Formula & Space group & System & expt. & Theory & Remark & Result \\
\hline
ordered CuIn$_{0.5}$Al$_{0.5}$O$_2$ & C2/m, no. 12 & - & - & DFT (PBEsol) & - & effective mass of electrons 0.52 mₑ \\
Pb$_4$Zn$_4$CoSc$_2$ & Pmm2, no. 25 & - & - & DFT (PBEsol) & - & D(E) averaged from about 0.4 eV below to about 0.4 eV above E$_F$ 0.520 states/eV per atom \\
Cs$_2$TeSe$_2$ & Cmc2$_1$, no. 36 & - & - & DFT-LDA & - & directional harmonic mean hole mass ⟨1/m$_h$*⟩⁻¹ 1.269 mₑ \\
SnGe & P63/mmc & - & - & SevenNet-0 (machine-learned potential) & - & Debye characteristic temperature from elastic data 144.2 K \\
Ag2Ni3Sn2 & C2/m & +1.5% uniaxial strain along [010], other dimensions held & - & rSCAN & - & D(E) averaged from about 0.2 eV below to about 0.2 eV above E$_F$ 0.582 states/eV per atom; strain energy 1.505 meV/atom; stress along the uniaxial loading direction (positive for tension) 1.881 GPa \\
Sc$_5$GaN$_6$ & P-6m2, no. 187 & - & - & DFT (PBEsol) & - & frequency of the lowest Γ-point optical mode (negative values denote imaginary frequencies) 126.2 cm^-1 \\
Nb$_3$HfSi$_4$ & Pmm2, no. 25 & - & - & PET-OMAD-S (machine-learned potential) & - & E$_f$ -0.46 eV atom⁻¹ \\
LiPt2CuO6 & R32 & - & - & MACE-MPA-0 (machine-learned potential) & - & frequency of the lowest Γ-point optical mode (negative values denote imaginary frequencies) -212.6 cm^-1 \\
BaSrMnSnO6 & P3m1 & - & - & HSE06 hybrid DFT & - & largest on-site spin moment 3.028 μ_B \\
BaAlSiH & P3m1 & -0.5% biaxial strain in the (0001) plane & - & revPBE & - & atomic volume 21.6 Å³/atom \\
ZnHfO3 & R3c & +4.5% shear strain between [11-20] and [0001] & - & DFT (PBEsol) & - & strain energy 5.792 meV/atom; shear stress 3.616 GPa \\
HfAlC2 & R-3m & +1% biaxial strain in the (0001) plane & - & LAK & - & D(E) averaged from about 0.2 eV below to about 0.2 eV above E$_F$ 0.506 states/eV per atom; average v$_F$ 4.676 10⁵ m/s; strain energy 2.873 meV/atom; avg. in-plane stress (+ = tension) 4.301 GPa \\
Ga$_3$PAsSb & P3m1, no. 156 & - & - & DFT (PBEsol) & - & E$_f$ -0.22 eV atom⁻¹ \\
SnHfS$_2$Se$_2$ & P3m1, no. 156 & ε$_{biax}$ = +2% in the (0001) plane & - & HSE06@PBE & - & theoretical electronic band gap 1.05 eV \\
Zn$_3$Sn$_2$CuO$_6$ & Pmm2, no. 25 & at p = 6 GPa & - & PBE+D3(BJ) & - & atomic volume 12.4 Å³/atom \\
MoSTe & R3m & at 1 GPa & - & DFT (PBE) & doubtful: the gap is so narrow that the bands may be inverted & effective mass of electrons 0.55 mₑ \\
InBiSe$_3$ & - & atomically thin sheet, isotropic in-plane strain of +0.75% & - & TPSS & doubtful & conduction band minimum below the vacuum level 4.61 eV \\
ordered ZnGe$_{1.5}$Sn$_{1.5}$O$_4$ & P4mm, no. 99 & - & - & rev-vdW-DF2 & - & theoretical E$_g$^dir 1.187 eV \\
Fe4CdB4Pb & Cmmm & at 16 GPa & - & r2SCAN meta-GGA & - & D(E) averaged from about 0.2 eV below to about 0.2 eV above E$_F$ 0.373 states/eV per atom; spin polarization around the Fermi energy -3.42 %; largest on-site spin moment 1.479 μ_B \\
ordered Hf$_{0.5}$Zr$_{0.5}$S$_2$ & Cmmm, no. 65 & - & - & r2SCAN meta-GGA & - & theoretical E$_g$^dir 0.612 eV \\
GeBi$_2$Te$_4$ & - & atomically thin sheet, uniaxial strain ε$_{xx}$ = -1%, x ∥ shortest lattice vector & - & WC & doubtful & valence band maximum below the vacuum level 4.63 eV \\
Zn$_5$CdS$_4$Se$_2$ & P3m1, no. 156 & ε_[1-100] = +0.8%, uniaxial & - & MACE-MPA-0+D3(BJ) (machine-learned potential) & - & strain energy 0.311 meV/atom; stress along the uniaxial loading direction (positive for tension) 0.574 GPa \\
alpha-PbO2-type tin dioxide & Pbcn, no. 60 & ε_[100] = -1.5%, uniaxial & unstrained SnO2 (rutile, P42/mnm): electronic permittivity = 4, refractive index = 2.006 & DFT (PBEsol) & - & frequency of the lowest Γ-point optical mode (negative values denote imaginary frequencies) 136.9 cm^-1; ⟨ε$_∞$⟩ 4.814; polarization-averaged long-wavelength refractive index 2.194 \\
Co$_3$LuB$_2$ & P6/mmm, no. 191 & - & - & PW91 & - & D(E) averaged from about 0.2 eV below to about 0.2 eV above E$_F$ 0.512 states/eV per atom \\
orthorhombic platinum silicide & Pnma, no. 62 & at p = 12 GPa & PtSi (Pnma) at ambient pressure: volume = 14.95 Å³/atom (diffraction) & rev-vdW-DF2 & - & atomic volume 14.4 Å³/atom \\
wurtzite ZnSe & P63mc & +3% biaxial strain in the (0001) plane & unstrained ZnSe (zinc blende, F-43m): highest zone-centre phonon = 205 cm⁻¹ (powder, 300 K, Raman scattering) & r2SCAN meta-GGA & without LO-TO splitting & top zone-centre optical mode 212 cm^-1 \\
ZrGe2SiO8 & C2 & +1.5% biaxial strain in the (001) plane & - & DFT (PBEsol) & - & unit-cell edge length a 7.516 Å; b-axis length 7.458 Å; cell length c 7.469 Å; calculated density 3.114 g cm⁻³; average nearest-neighbor distance 1.713 Å; minimum first-shell distance around Ge 1.737 Å \\
NiSi2 & I4/mcm & +2.4% biaxial strain in the (001) plane, other dimensions held & - & r2SCAN meta-GGA & - & D(E) averaged from about 0.2 eV below to about 0.2 eV above E$_F$ 0.291 states/eV per atom; strain energy 18.17 meV/atom; avg. in-plane stress (+ = tension) 9.360 GPa \\
NaSbSeTe & P3m1, no. 156 & - & - & AM05 & - & atomic volume 35.7 Å³/atom \\
ordered VW$_{0.5}$Mo$_{0.5}$S$_4$ & P3m1, no. 156 & - & - & PBE+D3(BJ) & - & theoretical electronic band gap 0.00 eV \\
h-boron nitride & - & +2% [11-20] uniaxial strain, lateral dimensions fixed & - & DFT-LDA & - & effective mass of electrons 0.51 mₑ \\
ordered Ga$_{0.5}$Al$_{0.5}$Sb & P3m1, no. 156 & - & - & DFT-LDA & - & elastic constant C$_{33}$ 118.3 GPa; elastic constant C$_{44}$ 24.32 GPa \\